Computed values

Formula, Space group, System, Method, Remark, Result, measured
Ag12Zn3Ga, No. 123, "neutral V_Ag (site 4 of 5), pure-element reservoirs, 32-atom supercell", LDA, doubtful: it includes the strain energy of another functional's geometry, formation energy 1.03 eV, -
Hf2Co3Si4, P21/c, "neutral Hf vacancy, 36-atom cell", PBEsol, -, density of states within about 0.4 eV of the Fermi level 0.529 states/eV per atom, -
UCuPO, No. 129, -, PBEsol+U, -, density of states within about 0.4 eV of the Fermi level 0.076 states/eV per atom; spin polarisation near the Fermi level 49.22 %; largest spin moment on one atom 1.692 μB, "ordered moment 2.42 μB (for U, 2 K, neutron powder diffraction)"
HgSnS, P21/m, "(010) surface, 6.0 Å film", r2SCAN, doubtful: it includes the strain energy of another functional's geometry, surface energy 0.23 J/m2, -
Zn3Ga5, No. 166, -, HSE06, -, formation energy 0.05 eV/atom, -
KInO2, R-3m, -, DD-RSH-CAM, -, calculated widest gap near the Fermi level 5.229 eV; calculated gap between filled and empty levels 5.229 eV, -
Pt5S3Se6Te, P3m1, "neutral S interstitial, 45-atom cell, from the pure elements", HSE06+D3(BJ), doubtful: it includes the strain energy of another functional's geometry, formation energy 0.16 eV, -
LaTi2Zn9, No. 12, "neutral V_Zn (6-fold site), 36-atom simulation cell", r2SCAN, -, density of states within about 0.4 eV of the Fermi level 0.415 states/eV per atom; spin polarisation near the Fermi level -1.93 %; net spin moment of the cell 9.549 μB; largest spin moment on one atom 1.213 μB, -
Hf4CuZn3(110) slab, No. 123, t_film = 4.6 Å, BEEF-vdW, -, work function 4.11 eV, -
4H-NbSe2, -, "Te_Se (site 3 of 4), sublattice concentration 1/24", SevenNet-0 (machine-learned potential), doubtful: it includes the strain energy of another functional's geometry, substitution energy 0.31 eV, -
Mg3AuN, Pm-3m, "neutral Au-on-Mg antisite, 40-atom cell, from the pure elements", PET-OMat-S (machine-learned potential), -, formation energy 1.21 eV, -
HgZn4SeTe4, No. 8, -, r2SCAN, -, electron effective mass 0.09 m_e, -